compound; symmetry; case; functional; remark; result; measured
PdNiSi2; Pmn21; -; DFT-PBEsol; -; formation energy -0.55 eV per atom; -
Re2Ta; #139; -; PW91; -; calculated band gap 0.00 eV; -
Cu4PtNi2Al; R-3m; -; vdW-DF-cx; -; density of states within about 0.2 eV of the Fermi level 0.508 states/eV per atom; -
defect chalcopyrite Ga2CdTe4; #82; uniaxial strain ε = -1.5% along [001]; HSE06@PBE; -; calculated band gap 1.69 eV; -
CdCl2-type CoCl2; -; -1.5% equibiaxial strain in (0001); rev-vdW-DF2; -; net magnetic moment 1.00 μB per atom; -
B20 CoSi; #198; +2.4% equibiaxial strain in (111); DFT-PBEsol; without LO-TO splitting; highest zone-center phonon frequency 434 cm⁻¹; unstrained CoSi (B20 cubic, P213): highest zone-centre phonon = 423.4 cm⁻¹ (single crystal, 40 K, inelastic neutron scattering)
CuPt-ordered GaInAs2; #160; +1.2% equibiaxial strain in (0001); DFT-PBE; -; volume 27.5 Å³ per atom; -
NiPtHf2Si4; #6; -; DFT-PBE; -; volume 16.1 Å³ per atom; -
ZrCs2I6; #225; -; DFT-PBEsol; without LO-TO splitting; highest zone-center phonon frequency 180 cm⁻¹; -
VTa2Zn2O8; #15; -; PBE+U; -; net magnetic moment 0.00 μB per atom; -
Ni5Lu; #191; +2% [1-100] uniaxial strain, lateral dimensions fixed; DFT-PBE; -; net magnetic moment 0.26 μB per atom; -
Ga3AlAs4; Pmm2; +3% uniaxial strain along [100]; DFT-PBEsol; -; "energy relative to the unstrained cell 6.572 meV/atom; uniaxial stress, positive in tension 3.093 GPa"; -